Compound & Symmetry & Theory & net magnetic moment μ [μB per atom] & measured \\
\hline
MnCoB$_2$ & Amm2 & r2SCAN & 0.88 & Co0.5Mn0.5B (alloy, Pnma): saturation moment per atom = 0.4245 μB (VSM) \\
In$_2$Al & P-1 & r2SCAN & 0.00 & - \\